Calculated properties

Ge₂NZr₆ (space group P-31m, trigonal)
functional: HSE06
atomic volume: 20 Å3/atom

O₈V₂W (space group Cmm2, orthorhombic), -1% (001) biaxial strain
functional: MACE-MPA-0 (machine-learned potential)
atomic volume: 13 Å3/atom

Ti2MoPt (space group P4/mmm)
functional: r2SCAN
atomic volume: 16 Å3/atom

Ag₂Se₃Si (space group Cc, monoclinic)
functional: PET-OMat-S+D3(BJ) (machine-learned potential)
atomic volume: 23 Å3/atom

Pt₅SbSc (space group P4/mmm, tetragonal)
functional: HSE06
atomic volume: 17 Å3/atom

Hg₃S₂Se (space group I-4m2, tetragonal)
functional: r2SCAN
atomic volume: 27 Å3/atom

AgCuO₄Se (space group I-4, tetragonal)
functional: rVV10
atomic volume: 15 Å3/atom

Al₄Ir₄Mn₂NiPtZr₄ (space group I-42m, tetragonal)
functional: r2SCAN
atomic volume: 15 Å3/atom

Fe3Si (space group Fm-3m), spins ferromagnetic
functional: PBEsol
atomic volume: 11 Å3/atom
expt.: Fe3Si (Fm-3m): volume 11.34 Å³/atom (diffraction)

Sr2ZrTaO6 (space group Fm-3m)
functional: r2SCAN
atomic volume: 14 Å3/atom

AuGaCl4 (space group I-4)
functional: PBEsol
atomic volume: 27 Å3/atom

Ti6W5Al (space group Immm), -3% uniaxial strain along [100]
functional: EAM (force field)
atomic volume: 17 Å3/atom